DFT results

* FePO4·H2O (C2/c): r2SCAN+U and HSE06 static dielectric constant ε0 10
* C₈H₄O₄Sn (C2, No. 5): r2SCAN and r2SCAN+rVV10 static dielectric constant ε0 6
* Cu₂ZrSe₂S (C2/m, No. 12): r²SCAN static dielectric constant ε0 15
* Bi₂MnInO₆ (P1, No. 1): r2SCAN+U and HSE06 static dielectric constant ε0 36
* NiTa₂F₁₂ (P-1, No. 2): r2SCAN+U+rVV10 and HSE06 static dielectric constant ε0 5
* SrGaAlSe₄ (P4/nbm, No. 125): r2SCAN and r2SCAN+rVV10 static dielectric constant ε0 9
* alpha-Sr2VO4 (I4/mmm): PBEsol+U static dielectric constant ε0 43
* hafnium trisulfide (HfS₃) (P2₁/m, No. 11): r2SCAN and r2SCAN+rVV10 static dielectric constant ε0 10
* ZnPSeS2 (C2/m): r2SCAN and r2SCAN+rVV10 static dielectric constant ε0 14
* CaAl₂SiO₆ (C2, No. 5): r²SCAN static dielectric constant ε0 9
* CoF2 (Fm-3m): r2SCAN+U and HSE06 static dielectric constant ε0 8 [experiment: CoF2 (rutile, P42/mnm): static permittivity = 5.79 (single crystal, in the basal plane, 300 K, infrared reflectivity)]
* BaAl₂Te₂Se₂ (Cccm, No. 66): r2SCAN and r2SCAN+rVV10 static dielectric constant ε0 9